Simulation summary

compound & space group & case & functional & atomic volume [Å³/atom] & experiment \\
\hline
InAl31C16Se8S8 & P1 & - & r2SCANh & 15.9 & - \\
RbAg$_3$Te$_2$ & C2/m, monoclinic & - & r2SCAN+rVV10 & 28.2 & volume 28.47 Å³/atom (diffraction) \\
Th$_2$CN & R$\bar{3}$m, rhombohedral & - & r2SCAN meta-GGA & 18.4 & - \\
Lu$_2$B$_4$O$_9$ & P$\bar{1}$, triclinic & - & r2SCAN+rVV10 & 8.8 & - \\
SrMg2N2 & P-3m1 & - & r2SCAN meta-GGA & 14.3 & - \\
ZrNi$_3$Ge$_2$ & C2/m, monoclinic & spin polarisation off & r2SCAN+rVV10 & 13.7 & - \\
Zr$_2$ReIn & Fm$\bar{3}$m, cubic & - & r2SCAN meta-GGA & 19.8 & - \\
La4Ru & Pbcm & - & r2SCAN meta-GGA & 33.2 & - \\
chalcopyrite zinc tin diphosphide & - & - & r2SCAN meta-GGA & 22.6 & - \\
CuIn5S8 & F-43m & - & r2SCAN+rVV10 & 21.8 & - \\
MnTh$_4$O$_4$Se$_5$ & I4/mmm, tetragonal & - & r2SCAN meta-GGA & 19.9 & - \\
stibiocolumbite (NbSbO$_4$) & - & - & r2SCAN meta-GGA & 13.6 & volume 13.47 Å³/atom (diffraction) \\
α-spodumene (LiAlSi$_2$O$_6$) & - & - & r2SCAN meta-GGA & 9.7 & volume 9.71 Å³/atom (293 K, diffraction) \\
D019 La$_3$Al & - & - & r2SCAN meta-GGA & 30.9 & - \\
Hf$_{16}$Ta$_{32}$N$_{16}$F & Pm, monoclinic & spin polarisation off & r2SCAN meta-GGA & 14.9 & - \\
TaNb$_4$Ga$_3$ & I4/mcm, tetragonal & - & r2SCAN meta-GGA & 16.8 & - \\
aragonite calcium carbonate & Pnma, orthorhombic & - & r2SCAN+rVV10 & 11.0 & volume 12.52 Å³/atom (diffraction) \\
GaAl$_2$Te$_3$ & C2/m, monoclinic & - & r2SCAN+rVV10 & 31.1 & - \\
Ni$_5$InAl$_2$ & Cmmm, orthorhombic & - & r2SCAN meta-GGA & 12.2 & - \\
Na2HoWO4(PO4) & Ibca & - & r2SCAN meta-GGA & 14.3 & - \\
Fe3CoAl4 & P4/mmm & no spin & r2SCAN meta-GGA & 11.4 & - \\
Lu(SeO$_3$)F & P2$_1$/m, monoclinic & - & r2SCAN meta-GGA & 16.0 & - \\
PbZnO$_3$ & R$\bar{3}$, rhombohedral & - & r2SCAN+rVV10 & 12.1 & - \\
MgTi$_3$C & Pm$\bar{3}$m, cubic & spin polarisation off & r2SCAN meta-GGA & 15.3 & - \\